Computed values

WC gives tetragonal Sn2AgSc (space group P4/mmm, No. 123) (remark: doubtful) an avg. Fermi velocity v_F of 5.662 10⁵ m/s. As measured, unstrained GaSb (zincblende, F-43m) has a band gap of 0.7 eV (300 K). HSE06 predicts that gallium antimonide (GaSb) (+2.25% shear strain between [110] and [001]) has a theoretical minimum direct band gap of 0.702 eV, an energy relative to the unstrained structure of 2.098 meV atom⁻¹ and a shear stress of 1.033 GPa. r2SCAN predicts that Ca2SrZr2O7 (space group I4/mmm) has a mass density of 4.465 g/cm³, a mean nearest-neighbour (NN) spacing of 2.149 angstrom, an a of 4.124 angstrom and an average distance from the Zr site to its 6 nearest neighbors of 2.067 angstrom. r2SCAN predicts that MgZnCd2Te4 (space group Cm) (-3% biaxial strain in the (010) plane) has a static dielectric constant κ of 9.6. WC gives CoAu (space group P4/nmm) a N(E) within ~0.2 eV of E_F of 0.803 states/eV per atom, an avg. Fermi velocity v_F of 3.394 10⁵ m/s, a near-E_F spin polarization of -62.49 % and a maximum local spin moment of 1.692 μB. PBEsol predicts that monoclinic Ga3LuSiGe3O14 (space group C2/m, No. 12) has a polycrystalline transverse sound velocity of 2.744 km/s and a Debye characteristic temperature from elastic data of 431.6 K. r2SCAN+SOC gives monoclinic TiZr2Zn3N6 (space group C2/m, No. 12) an orientationally averaged effective hole mass (harmonic average) of 0.540 mₑ. PBEsol gives tetragonal Al2ZnW (space group I-4m2, No. 119) (-2% biaxial strain in the (001) plane) a N(E) within ~0.2 eV of E_F of 0.142 states/eV per atom, an energy relative to the unstrained structure of 14.27 meV atom⁻¹ and a mean in-plane stress σ_∥ (positive = tensile) of -8.279 GPa. When unstrained Se (P3221) is measured, the volume is 27.10 Å³/atom (diffraction). MACE-MPA-0+D3(BJ) (machine-learned potential) predicts that trigonal Se (space group P3121) (+0.75% uniaxial strain along [1-100]) has a volume per atom of 28.8 Å^3/atom. SCAN+rVV10 gives LiAlSiO4 (space group I-4) a conduction-band effective mass of 0.49 mₑ. r2SCAN predicts that defect chalcopyrite cadmium indium telluride (at 1 GPa) has a relative volume change of -3.537 %. PBEsol gives tetragonal Mo3V3N4 (space group P4mm, No. 99) a mass density of 8.123 g/cm³, a mean nearest-neighbour (NN) spacing of 2.057 angstrom, an a of 2.879 angstrom, a cell length c of 12.25 angstrom and an average distance from the V site to its 5 nearest neighbors of 2.055 angstrom.